Computed values

When LaZnIn4 (#11) is calculated with r2SCAN, the nearest neighbours (Zn–In) is 2.71 Å, the nearest neighbours (In–In) is 2.96 Å and the nearest neighbours (La–In) is 3.30 Å.
When Cs2ReF6 (cesium hexafluororhenate(IV)) (#164) is calculated with r2SCAN, the mean Bader basin volume (Cs) is 33.2 Å³, the mean Bader basin volume (Re) is 11.6 Å³ and the mean Bader basin volume (F) is 15.4 Å³.
When MgMoO4 (magnesium molybdate) (#141) is calculated with r²SCAN shifted to the HSE06 gap, the refractive index at long wavelengths is 2.01, the electronic permittivity is 4.02, the refractive index at 589 nm is 2.05, the birefringence at long wavelengths is 0.074, the birefringence at 589 nm is 0.079 and the Abbe number is 30. In the lab, MgMoO4 (C2/m) shows a refractive index of 1.83 (powder, at 589 nm, middle principal value, grain immersion in white light).
We ran r2SCAN on Zr2NbMn9 (#166) and found that its bulk modulus is 83 GPa.
We ran r2SCAN on ScNiB4 (#55) and found that its states at the Fermi level is 0.30 per eV per atom.
We ran r2SCAN on Zr3AuN (#63) and found that its reflectance (450 nm) is 46 %, its reflectance (550 nm) is 57 %, its reflectance (633 nm) is 55 % and its reflectance (650 nm) is 55 %.
When C11H16O6 (P21) is calculated with r²SCAN+rVV10, the mean Bader basin volume (C) is 8.2 Å³, the mean Bader basin volume (H) is 6.0 Å³ and the mean Bader basin volume (O) is 15.5 Å³.
When BaBiO2F (P21/m) is calculated with r2SCAN, the shear modulus is 15.6 GPa, the Young's modulus is 40.6 GPa, the Poisson ratio is 0.30, the density is 6.05 g/cm³, the hydrostatic bulk modulus is 29.4 GPa and the universal anisotropy index is 1.9.
When MnFe2Ir5 (#55) is calculated with r2SCAN, the formation energy is -0.18 eV per atom.
When Y6Ir2Sn (#71) is calculated with r2SCAN, the interband ε2 (3 eV) is 12 and the interband ε2 (5 eV) is 7.2.
We ran r²SCAN+U on CsNiGaF6 (#74) and found that its distance to the next valence band of its spin is 0.09 eV.
When B6P (boron subphosphide) (#166) is calculated with r2SCAN, the elastic constant (C11) is 494 GPa, the elastic constant (C12) is 86.6 GPa, the elastic constant (C13) is 70.2 GPa, the elastic constant (C33) is 427 GPa, the elastic constant (C44) is 209 GPa and the elastic constant (C14) is -7.9 GPa. Experiment gives B6P (R-3m) a C33 of 360 GPa.
We ran HSE06 on Fr3Lu(PO4)2 (P-3m1) and found that its computed least direct gap is 6.22 eV, its computed band gap with spin-orbit coupling is 6.08 eV and its computed least direct gap with spin-orbit coupling is 6.21 eV.
When MgCrP4O12 (#15) is calculated with r²SCAN+U shifted to the HSE06 gap, the onset of direct absorption at 1 per μm is 3.95 eV, the computed onset above band gap is 0.24 eV, the onset of direct absorption at 10 per μm is 9.03 eV, the direct absorption at 589 nm is 0.00 per μm and the efficiency of an ideal solar cell 0.5 μm thick by direct absorption is 0.1 %.
We ran r²SCAN+U on Co2Mn3Sn(PO4)6 (P1) and found that its field gradient Vzz (Sn) is -2.90 ×10²¹ V/m² and its field gradient's asymmetry (Sn) is 0.89.
We ran r2SCAN on Sc3ZrB8 (#191) and found that its shear modulus is 213 GPa, its Young's modulus is 476 GPa, its Poisson ratio is 0.12, its density is 4.28 g/cm³, its hydrostatic bulk modulus is 206 GPa and its universal anisotropy index is 0.08.
We ran r2SCAN on LaMgInSn (Pmmm) and found that its unscreened plasma energy of free electrons is 5.35 eV, its least unscreened plasma energy over polarisations is 5.09 eV, its lowest plasmon is 12.37 eV, its plasmonic quality −ε1/ε2 at 633 nm is 0.63, its sunlight absorbed by an opaque piece is 33 % and its daylight through a 10 nm film is 25 %.
We ran r2SCAN on La2Ni2SbAs (P-6m2) and found that its states at Fermi level with spin-orbit coupling is 0.38 per eV per atom.
When BaCu4TiO(PO4)4 (#129) is calculated with r²SCAN shifted to the HSE06 gap, the refractive index at long wavelengths is 1.77, the electronic permittivity is 3.13, the refractive index at 589 nm is 1.80, the birefringence at long wavelengths is 0.006, the birefringence at 589 nm is 0.000 and the Abbe number is 33.
We ran r2SCAN on Zr2Pt2Cu2InAl (#115) and found that its field gradient Vzz (Cu) is 1.04 ×10²¹ V/m², its field gradient's asymmetry (Cu) is 0.43, its quadrupole coupling size (Cu) is 5.52 MHz, its highest NQR line (Cu) is 2.84 MHz, its field gradient Vzz (In) is 0.53 ×10²¹ V/m² and its field gradient's asymmetry (In) is 0.00.
When NbFeRuAl (#216) is calculated with r2SCAN, the bulk modulus is 235 GPa.
When Ba2AuIn (#123) is calculated with r2SCAN, the reflectance (450 nm) is 52 %, the reflectance (550 nm) is 54 %, the reflectance (633 nm) is 54 % and the reflectance (650 nm) is 55 %.
When TaRu2Au (#123) is calculated with r2SCAN, the electrons per atom (filled shells, Ta 5d) is 3.8, the band centre from the Fermi level (filled shells, Ta 5d) is -3.24 eV, the electrons per atom (filled shells, Ru 4d) is 7.3, the band centre from the Fermi level (filled shells, Ru 4d) is -2.59 eV, the electrons per atom (filled shells, Au 5d) is 9.4 and the band centre from the Fermi level (filled shells, Au 5d) is -5.94 eV.
When OsCl4 (osmium(IV) chloride) (#65) is calculated with r²SCAN+rVV10, the largest spin moment within a sphere is 1.05 μB.
We ran r2SCAN on Pu2O2(CN2) (#164) and found that its nearest neighbours (C–N) is 1.23 Å and its nearest neighbours (Pu–O) is 2.33 Å.
When CoGeO3 (C2/c) is calculated with r²SCAN+U, the distance to the next valence band of its spin is 0.12 eV.
We ran r2SCAN on TlSc2IO8 (#65) and found that its electrons per atom (filled shells, I 5p) is 1.4, its band centre from the valence band top (filled shells, I 5p) is -6.47 eV, its electrons per atom (filled shells, O 2p) is 5.0 and its band centre from the valence band top (filled shells, O 2p) is -2.41 eV.
When Ba2SmCu3O6 (P4/mmm) is calculated with HSE06 (remark: 4f levels left out), the computed least direct gap is 2.88 eV.
We ran r2SCAN on Ti2Co3Sn (#164) and found that its electrons per atom (filled shells, Sn 5p) is 3.3 and its band centre from the Fermi level (filled shells, Sn 5p) is -4.16 eV.
We ran r2SCAN on LaCuSiN (#129) and found that its interband ε2 (0.5 eV) is 11, its interband ε2 (0.75 eV) is 13, its interband ε2 (1 eV) is 8.2, its interband ε2 (1.25 eV) is 5.2, its interband ε2 (1.5 eV) is 5.3 and its interband ε2 (2 eV) is 8.2.
We ran r2SCAN on C14 TbOs2 and found that its bulk modulus is 226 GPa.
We ran r²SCAN+rVV10 on (H3O)2SnF6·2H2O (#14) and found that its formation energy is -1.62 eV per atom.